Simulation summary

crystal & symmetry & system & experimental value & method & remark & result \\
\hline
MoIrGe & F$\bar{4}$3m & - & - & HSE & without LO-TO splitting & highest Γ-point phonon frequency 235 cm⁻¹ \\
In3Ga2P4Sb & Cm & +2.25% shear strain between [100] and [010] & - & r²SCAN & - & minimum optical phonon frequency ω$_{min}$ at the Γ point (imaginary modes negative) 58.96 cm⁻¹ \\
TaNb$_2$Au$_6$ & R$\bar{3}$m & at 2 GPa & - & HSE & without LO-TO splitting & highest Γ-point phonon frequency 188 cm⁻¹ \\
Tl2HSCl & P4mm & - & - & r²SCAN & without LO-TO splitting & highest Γ-point phonon frequency 2648 cm⁻¹ \\
Al$_5$P$_2$As$_3$ & R3m & - & - & r²SCAN & - & orientationally averaged effective hole mass (harmonic average) 0.318 m₀ \\
ZnMoO$_4$ & I4$_1$/a & at 4 GPa & ZnMoO4 (P-1) at ambient pressure: volume = 14.27 Å³/atom (diffraction) & GGA-PBEsol & - & atomic volume 10.5 Å3/atom \\
Pt$_2$CdGa & P4/mmm & - & - & HSE & - & average DOS within approximately ±0.2 eV of the Fermi level 0.218 states/eV per atom \\
Na2CdSnCl6 & R3 & - & - & r²SCAN & without LO-TO splitting & highest Γ-point phonon frequency 246 cm⁻¹ \\
La$_2$Ir$_2$Cu & Immm & - & - & GGA-PBEsol & - & heat of formation -0.51 eV per atom \\
GaAl3As3Sb & P3m1 & +1.2% biaxial strain in the (0001) plane & - & B1WC & - & calculated E$_g$^dir 0.912 eV; E(ε) − E(0) 3.142 meV/atom; mean biaxial stress (tension positive) 1.809 GPa \\
Ti$_2$NbMo$_5$ & C2/m & - & - & MACE-MPA-0 (machine-learned potential) & - & heat of formation -0.10 eV per atom \\
Ta$_2$NbWSe$_6$ & R3 & - & - & PET-OMAD-S (machine-learned potential) & - & minimum optical phonon frequency ω$_{min}$ at the Γ point (imaginary modes negative) 84.37 cm⁻¹ \\
Sc2Ru3Pt & R-3m & - & - & r²SCAN & without LO-TO splitting & highest Γ-point phonon frequency 296 cm⁻¹ \\
V$_2$WMo & Fm$\bar{3}$m & at 1.5 GPa & - & HSE & - & average DOS within approximately ±0.2 eV of the Fermi level 0.633 states/eV per atom; mean carrier speed at the Fermi energy 7.062 10⁵ m/s \\
BaZrSb$_2$O$_8$ & P$\bar{3}$m1 & on the lattice of BaZrP2O8 & - & PBEsol0 & - & calculated bandgap energy 5.38 eV \\
Ta$_2$Ga & I4/mmm & - & - & GGA-PBEsol & - & ab-plane electron-phonon resistivity at 300 K 43.45 μΩ cm; phonon-limited resistivity along the c axis at 300 K 25.97 μΩ cm; e-ph coupling constant 0.467; mean free path l$_e$ of conduction electrons at 300 K 3.495 nm \\